Calculated properties

With DFT-r2SCAN, we obtain for hexagonal Ga3Pt4Ge4 (P63/mmc) an average volume per atom of 17.6 Å³ per atom.
Calculations on tetragonal PtPdSe2 (P42/mmc) with DFT-r2SCAN (remark: with spin-orbit coupling) yield an energy above the convex hull of competing phases of 31 meV per atom.
With r2SCAN+U, we obtain for a (10-1)-oriented surface of monoclinic Ta2Ti2Pd3O12 (C2/m) (remark: may be polar) a specific surface energy of 1.21 J m-2.
With DFT-r2SCAN, we obtain for orthorhombic Ga2Co3WTa2As (C222) a magnetization M of 0.00 Bohr magnetons per atom.
With DFT-r2SCAN, we obtain for tetragonal La7Ba2As3S6 (I4/mmm) a theoretical density of 5.39 g cm⁻³, a cohesive energy (E_coh) of 5.44 eV atom⁻¹ and a N(E_F) of 0.346 per eV per atom.
Calculations on orthorhombic Ir13Fe3 (Amm2) with DFT-r2SCAN yield a formation energy of -0.06 eV atom⁻¹.
Calculations on a (201)-oriented surface of orthorhombic IrLa2 (Pnma) with DFT-r2SCAN yield a specific surface energy of 0.67 J m-2.
With the study of adsorption in HSE06+D4 (starting from r2SCAN's structures), we obtain for a (10-1)-oriented surface of monoclinic Hf2CuLiN2Se2 (P2/m) (slab: large) an E_ads of CO (HSE06+D4) of -0.60 eV.
With r2SCAN+rVV10, we obtain for orthorhombic CdHg2Na2S4 (Pbcn) a bulk modulus K of 34 GPa.
Calculations on Li4Be3ZnSb4 (I-42m) with DFT-r2SCAN yield a modulus of rigidity (G) of 48 GPa and an elastic modulus (E) of 113 GPa.
Calculations on cubic TiHfBa2O6 (Fm-3m) with DFT-r2SCAN yield an average volume per atom of 13.6 Å³ per atom.
With DFT-r2SCAN, we obtain for monoclinic FeMn2Sr8N8 (C2/m) (remark: the magnetic order is undecided) a largest local moment of 2.49 Bohr magnetons, a net magnetization of 0.00 T, a magnitude of the spin polarization at the Fermi level of 100 % and a lowest energy among non-FM spin configurations, referenced to FM of -5 meV per magnetic atom.
Calculations on tetragonal ScLa3S (P4/nmm) with r2SCAN+rVV10 yield a theoretical density of 5.36 g cm⁻³, an energy above the convex hull of competing phases of 100 meV per atom, a cohesive energy (E_coh) of 4.88 eV atom⁻¹ and a N(E_F) of 0.95 per eV per atom.
Calculations on orthorhombic SrLiSb (Pnma) with r2SCAN+rVV10 yield an average volume per atom of 27.2 Å³ per atom. As measured, it has a volume of 27.29 Å³/atom (diffraction).
With RPA, on RPBE's structures, we obtain for a (001)-oriented surface of tetragonal Cu2LiSe2 (P-421m) (sites: 1) an adsorption energy ΔE_ads of H at the random-phase approximation (RPA) level of -0.03 eV, a CO adsorption energy E_ads calculated within the random-phase approximation (RPA) of -0.50 eV and an atomic hydrogen adsorption energy minus CO adsorption energy within the random-phase approximation (RPA) of 0.47 eV.
With DFT-HSE06, we obtain for cubic KTeO3 (Fm-3m) a calculated minimum direct energy gap of 2.07 eV and a calculated band gap with SOC of 0.51 eV.
With DFT-r2SCAN, we obtain for a (010)-oriented surface of monoclinic BiNa3O4 (P2/c) a specific surface energy of 0.69 J m-2.
Calculations on tetragonal FeZn3La8Ba4O20 (P-42m) with r2SCAN+U (remark: the magnetic order is undecided) yield a largest local moment of 3.22 Bohr magnetons, a net magnetization of 0.08 T and a lowest energy among non-FM spin configurations, referenced to FM of 0.0 meV per magnetic atom.
Calculations on a (021)-oriented surface of orthorhombic Al5Re3Sm4 (C2221) with DFT-PBEsol yield a specific surface energy of 1.61 J m-2.
With DFT-r2SCAN, we obtain for MgIn2Se4 (I-4) a bulk modulus K of 30 GPa.
With derived from HSE06, and from the study of self-trapping (r2SCAN+rVV10, with the carrier's self-interaction removed), with any spin-orbit correction, we obtain for monoclinic Ge2NbOF7 (Pc) a calculated separation of the self-trapped hole level from the CBM (any SOC correction included in the gap) of 1.59 eV.
Calculations on the (0001) surface of NaLiBi2Te2Se2 (R-3m) with r2SCAN+rVV10 yield a specific surface energy of 0.36 J m-2.
Calculations on rhombohedral ZnMgSr3As2Se2 (R3m) with r2SCAN+rVV10 yield an average volume per atom of 26.4 Å³ per atom.
With DFT-r2SCAN, we obtain for tetragonal Sn2Co3Zr2 (P-4m2) a theoretical density of 8.32 g cm⁻³, an energy above the convex hull of competing phases of 23 meV per atom, a cohesive energy (E_coh) of 4.98 eV atom⁻¹ and a N(E_F) of 0.47 per eV per atom.
With r2SCAN+U, we obtain for monoclinic VAl2Li2O5 (C2/m) a theoretical density of 3.90 g cm⁻³ and an energy above the convex hull of competing phases of 25 meV per atom.
With DFT-r2SCAN, we obtain for a (001)-oriented surface of tetragonal AgRhGd2 (P4/mmm) a specific surface energy of 1.06 J m-2.
Calculations on V3B4S (P-6m2) with DFT-r2SCAN yield a formation energy of -0.83 eV atom⁻¹.
With RPBE, we obtain for a (102)-oriented surface of tetragonal Ni4ScP3 (P4/mmm) a H adsorption energy (RPBE) of 0.32 eV, a S adsorption energy (RPBE) of -1.15 eV and a DFT-RPBE ΔΔE_ads(H − S) of 1.47 eV.
With r2SCAN+rVV10, we obtain for a (110)-oriented surface of orthorhombic Li3SbSe4 (Pmn21) a specific surface energy of 0.30 J m-2.
With vdW-DF3-opt2, we obtain for a (0001)-oriented surface of 3R-tantalum disulfide a specific surface energy of 0.21 J m-2.
With DFT-r2SCAN, we obtain for orthorhombic In4NiSr (Cmcm) an average volume per atom of 23.5 Å³ per atom.
With r2SCAN+rVV10, we obtain for rhombohedral Cu4Cs2Te9 (R3) a bulk modulus K of 16 GPa.